Simulation summary

Compound; Symmetry; Functional; Remark; Formation energy [eV atom⁻¹]; expt.
Be2Zn4Te2SSe3; Cm; PBEsol; -; -0.55; -
cesium cadmium lead bromide (Cs4CdPb3Br12); Im-3m; PBEsol; -; -1.39; -
tetragonal copper tetraiodomercurate; -; r²SCAN; -; -0.42; -
MnP-type nickel monogermanide; -; PBE; doubtful: it includes the strain energy of another functional's geometry; -0.24; -
Na6AsPS8; P-4; PET-OMat-S+D3(BJ) (machine-learned potential); -; -0.96; -
Ti2Pd3 intermetallic; Cmcm; PBE; -; -0.60; -
rocksalt hafnium(IV) carbide; -; PBEsol; -; -1.00; formation enthalpy -218.8 kJ/mol (cubic, 298 K)
vanadium niobium oxide (VNbO5); Pmc2_1; TPSS; doubtful: it includes the strain energy of another functional's geometry; -2.39; -
Cd5S3SeTe; R3m; PET-OMat-S (machine-learned potential); -; -0.58; -
3R-molybdenum(IV) telluride; -; LDA; -; -0.21; MoTe2 (P21/m): formation enthalpy -84 kJ/mol (powder, 298.15 K, quoted from O'Hare and Hope)
Ni2Co6Si3Ge; Pm; LDA; doubtful: it includes the strain energy of another functional's geometry; -0.40; -
hafnium titanium tin oxide (HfTi2SnO8); P3m1; MACE-MPA-0 (machine-learned potential); -; -2.81; -